HSE06 run on SnC (Imm2) finished: volume per atom = 16 Å^3/atom
PET-OMat-S (machine-learned potential) run on Ba2Ag2AsP (P-6m2) finished: volume per atom = 28 Å^3/atom
PET-OMat-S (machine-learned potential) run on germanium (Cmcm) finished: volume per atom = 26 Å^3/atom [experimental value: Ge (Fd-3m): volume 22.63 Å³/atom (diffraction)]
r2SCAN run on L21 ScPd2In finished: volume per atom = 17 Å^3/atom
Stillinger-Weber (force field) run on zinc-blende ZnS, (110)-plane biaxial strain: -1% finished: volume per atom = 20 Å^3/atom [experimental value: unstrained ZnS (F-43m): volume 19.78 Å³/atom (diffraction)]
PBEsol run on CuAu3In8 (Pm-3m) finished: volume per atom = 23 Å^3/atom
r2SCAN run on SrGeN2 (I-42d) finished: volume per atom = 14 Å^3/atom
HSE06 run on ordered Mg0.25Hg0.75Te (P-43m) finished: volume per atom = 35 Å^3/atom
r2SCAN+rVV10 run on GaCl2I (C2/m), at 3 GPa finished: volume per atom = 28 Å^3/atom
rigid-ion Morse (force field) run on BaSr2O3 (Immm) finished: volume per atom = 19 Å^3/atom
LDA run on CaBiO2Cl (Cmcm) finished: volume per atom = 17 Å^3/atom
r2SCAN run on Ba3Sc4O9 (R-3m) finished: volume per atom = 14 Å^3/atom
HSE06 run on ordered PbSe0.8Te0.2 (R-3m), (0001)-plane biaxial strain: +1% finished: volume per atom = 31 Å^3/atom
PET-OMat-S+D3(BJ) (machine-learned potential) run on lithium tetrathioantimonate (I-42m) finished: volume per atom = 21 Å^3/atom
WC run on rock-salt NaCl (Fm-3m), +1.6% biaxial strain in the (110) plane finished: volume per atom = 23 Å^3/atom [experimental value: unstrained NaCl (Fm-3m): volume 22.19 Å³/atom (diffraction)]
HSE06 run on RbLiZn3O4 (Cm) finished: volume per atom = 13 Å^3/atom